CoTiO2Br2, atomically thin sheet, +2% uniaxial strain in its plane, at right angles to a shortest lattice vector; DFT-PBEsol; a-axis lattice constant: 3.380 Å; b: 3.841 Å; mean nearest-neighbour (NN) spacing: 2.141 Å; height difference Δz between the highest and lowest atoms: 5.358 Å; minimum distance from Br to its nearest neighbors: 2.381 Å; longest Br bond length in the first coordination shell: 2.595 Å
diphosphorus pentoxide (Fdd2); DFT-PBEsol; a-axis lattice constant: 8.134 Å; b: 16.43 Å; c: 5.396 Å; theoretical density: 2.615 g/cm3; mean nearest-neighbour (NN) spacing: 1.512 Å; vs measured: a = 8.115, b = 16.314, c = 5.265 Å (diffraction, on the paper's own axes), density 2.72 g/cm³ (O-form, orthorhombic)
Al3Bi3N8 (P-6), at 15 GPa; DFT (LDA); a-axis lattice constant: 8.001 Å; c: 3.234 Å; theoretical density: 7.595 g/cm3; mean nearest-neighbour (NN) spacing: 1.887 Å; average Bi-site bond length (4 nearest neighbors): 2.087 Å
PtCu2Al6 (I4/mmm), at 3 GPa; DFT (LDA); a-axis lattice constant: 4.029 Å; c: 17.14 Å; theoretical density: 5.778 g/cm3; mean nearest-neighbour (NN) spacing: 2.457 Å; average Pt-site bond length (8 nearest neighbors): 2.510 Å
Ti2VCo3Si3 (Amm2); DFT-PBE; a-axis lattice constant: 3.649 Å; b: 10.28 Å; c: 6.086 Å
LiAuO2 (C2/c); DFT-PBE; a-axis lattice constant: 10.94 Å; b: 4.093 Å; c: 5.370 Å; theoretical density: 7.176 g/cm3; mean nearest-neighbour (NN) spacing: 2.003 Å; cell angle beta (conventional cell): 114.8 °
GeSiCSn (P3m1); rVV10; a-axis lattice constant: 3.330 Å; c: 23.61 Å; theoretical density: 5.085 g/cm3; mean nearest-neighbour (NN) spacing: 2.252 Å
ordered InAl0.5Ga0.5MgO4 (Pm), +3% uniaxial strain along [001]; DFT-PBE; a-axis lattice constant: 5.774 Å; b: 3.316 Å; c: 8.972 Å; theoretical density: 4.997 g/cm3; mean nearest-neighbour (NN) spacing: 1.990 Å; minimum distance from In to its nearest neighbors: 2.208 Å
WTeO3Se3 (Cmm2), at 3 GPa; DFT (LDA); a-axis lattice constant: 7.639 Å; b: 9.237 Å; c: 5.285 Å; theoretical density: 5.311 g/cm3; mean nearest-neighbour (NN) spacing: 2.095 Å; minimum distance from W to its nearest neighbors: 1.725 Å
ScHf2Nb (Pmm2), -0.75% biaxial strain in the (001) plane; DFT-PBE; a-axis lattice constant: 3.094 Å; b: 4.951 Å; c: 5.585 Å; theoretical density: 9.602 g/cm3; mean nearest-neighbour (NN) spacing: 3.028 Å; minimum distance from Hf to its nearest neighbors: 2.992 Å
pyrochlore calcium pyrotantalate; DFT-PBEsol; a-axis lattice constant: 10.42 Å; theoretical density: 6.499 g/cm3; mean nearest-neighbour (NN) spacing: 2.051 Å; minimum distance from O to its nearest neighbors: 1.974 Å; longest O bond length in the first coordination shell: 2.257 Å; vs measured: a = 10.42 Å (pyrochlore)
antiperovskite Ca3PbO (Pm-3m); DFT-r2SCAN; a-axis lattice constant: 4.846 Å; theoretical density: 5.011 g/cm3; mean nearest-neighbour (NN) spacing: 2.624 Å; minimum distance from O to its nearest neighbors: 2.423 Å; longest O bond length in the first coordination shell: 2.423 Å; vs measured: a = 4.847 Å (antiperovskite)